[rVV10] WMoSTe3 (P3m1): average volume per atom = 24.3 A^3/atom
[r²SCAN] FeTlOF3 (P21): highest spin magnetic moment among all atomic sites = 4.080 μB
[GW (G₀W₀@PBEsol)] Na3Li3Sb2 (P3m1, trigonal), on the lattice of Na3Li3As2: theoretical band gap = 1.28 eV
[r²SCAN] fcc lanthanum: average volume per atom = 36.8 A^3/atom [experiment: volume = 37.30 Å³/atom (diffraction)]
[SCAN] InLi3S2 (Cmme, orthorhombic) (remark: doubtful: it includes the strain energy of another functional's geometry): ΔHf = -0.86 eV per atom
[GW (G₀W₀@PBEsol)] InAlN2 (P3m1, trigonal): theoretical band gap = 1.78 eV [experiment: Al0.5In0.5N (alloy, wurtzite, P63mc): optical gap = 2.56 eV (film, sputtered on sapphire, degenerate n-type 10^20-10^21 cm-3, Burstein-Moss shifted)]
[PET-OMat-S (machine-learned potential)] SnC4 (R3m, rhombohedral): isotropic shear modulus μ (Hill approximation) = 63.60 GPa, VRH-averaged elastic modulus E = 172.5 GPa, second-order elastic constant C11 = 386.3 GPa, second-order elastic constant C12 = 82.59 GPa, second-order elastic constant C13 = 144.8 GPa, second-order elastic constant C33 = 287.2 GPa
[LDA] ZrS2 (zirconium disulfide), 2D slab, +1.5% uniaxial strain along a shortest lattice vector, other dimensions held: VBM depth below vacuum = 6.50 eV
[PBE] Rb2Sn2H5Br (P4/mmm, tetragonal), at 3 GPa: average volume per atom = 19.8 A^3/atom
[r²SCAN] W2TiMoSe8 (Pmm2, orthorhombic), at 1 GPa: theoretical band gap = 0.00 eV
[PBEsol] Fe4Co3Ni (Cmmm, orthorhombic), +4.5% shear strain between [100] and [010]: mean nearest-neighbour distance = 2.387 angstrom, minimum first-shell distance around Fe = 2.383 angstrom, d_max from Fe to its first coordination shell = 2.848 angstrom
[PBEsol] Fe4PbSi3 (R3, rhombohedral): ρ = 8.502 g/cm³, mean nearest-neighbour distance = 2.333 angstrom, a = 6.483 angstrom, unit cell dimension c = 8.288 angstrom, avg. NN distance at the Pb site (13 neighbors) = 2.738 angstrom